crystal, symmetry, system, functional, remark, result, expt.
HfGeSiN₄, Cm, under biaxial strain of -2.4% in the (001) plane, PET-OMAD-S+D3(BJ) (machine-learned potential), -, mean atomic volume 10 Å^3/atom, -
β-quartz GeO₂, P6₂22, under 6 GPa pressure, r2SCANh, -, calculated E_g^dir 4.988 eV, "GeO2 (rutile, P42/mnm) at ambient pressure: band gap 4.6 eV (single crystal, spectroscopic ellipsometry)"
ordered K₀.₅Na₀.₅Cl, P3̄m1, under biaxial strain of +0.75% in the (0001) plane, DFT (PBEsol), -, calculated E_g^dir 4.742 eV, -
CsRbSnBrI₅, Imm2, -, PET-MAD-S 1.6 (machine-learned potential), -, formation enthalpy -1.3 eV atom⁻¹, -
AlB₅N₆, P6̄2m, -, DFT (LDA), -, calculated E_g^dir 3.720 eV, -
Ca₂AgPb, Amm2, -, DFT (PBE), without LO-TO splitting, maximum zone-center phonon frequency (no LO-TO splitting) 177 cm⁻¹, -
Sr₂RhO₂S₂, Imm2, -, DFT (PBE), -, formation enthalpy -1.5 eV atom⁻¹, -
B₆N₅Sb, P6̄2m, -, rev-vdW-DF2, -, mean atomic volume 11 Å^3/atom, -
ordered InSe₀.₅S₀.₅, Pmn2₁, -, DFT (r2SCAN), -, longest center-to-vertex distance in the Se coordination polyhedron 2.670 Å, -
InGaAlP₃, Imm2, -, PBE+D3(BJ), without LO-TO splitting, maximum zone-center phonon frequency (no LO-TO splitting) 434 cm⁻¹, -
GeSn₂C₃, P3m1, -, rev-vdW-DF2, -, average DOS within approximately ±0.2 eV of the Fermi level 0.247 states/eV per atom, -
TiTaAg₂, P4/mmm, -, EAM (force field), doubtful: it relaxed to a cell whose proportions differ from the given one's by over 8%, mean atomic volume 18 Å^3/atom, -